Computed values

SbAlNAs [P3m1]
functional: DFT-PBEsol
mass density: 4.899 g cm⁻³
mean distance to the closest neighbouring atom: 2.146 Å
cell length a: 3.964 Å
c: 5.919 Å
average distance between Sb and its 3 nearest neighbours: 2.316 Å

LaYAl2O6 [R32], periodic 1/1 multilayer
functional: SevenNet-0 (machine-learned potential)
highest Γ-point phonon frequency of the simulation cell: 728.3 cm-1

ZrSnSe2S2 [Cmmm], periodic 1/1 multilayer
functional: DFT-PBEsol
formation energy: -0.79 eV per atom

GeSb2Te4 (GST-124), nanosheet, two monolayers stacked with a 180° twist, tellurium above tellurium
functional: DFT-PBE
remark: doubtful
valence band maximum below the vacuum level: 4.19 eV

FeNiGe [P63/mmc]
functional: DFT-PBE
cell length a: 4.081 Å
c: 5.103 Å
mass density: 8.444 g cm⁻³
mean distance to the closest neighbouring atom: 2.421 Å
average distance between Fe and its 14 nearest neighbours: 2.661 Å
expt.: a = 4.02, c = 5.08 Å (powder XRD)

PtSSe, sheet, two layers, turned 180°, Se over Pt
functional: PBE+D3(BJ)
theoretical min. direct gap: 1.024 eV

Cu2ScGaO4 [P-3m1], periodic 1/1 multilayer
functional: MACE-MPA-0 (machine-learned potential)
θD from the mean sound velocity: 431.0 K

HgPbMg2Se4 [P3m1], 2 + 2 superlattice
functional: DFT-PBEsol
cell volume per atom: 29.6 Å³/atom

rock-salt magnesium monosulfide [Fm-3m]
functional: DFT-PBE
cell volume per atom: 18.2 Å³/atom
expt.: volume 17.61 Å³/atom (diffraction)

LiInAu2B4C4 [P-3m1], periodic 1/1 multilayer
functional: r2SCAN+rVV10
cell volume per atom: 11.0 Å³/atom

GeC (germanium carbide), nanosheet, parallel bilayer, C-on-C stacking
functional: rev-vdW-DF2
conduction band minimum below the vacuum level: 3.51 eV

ZrS2, sheet, two layers, parallel, S over Zr
functional: DFT-PBE
theoretical E_gap: 0.92 eV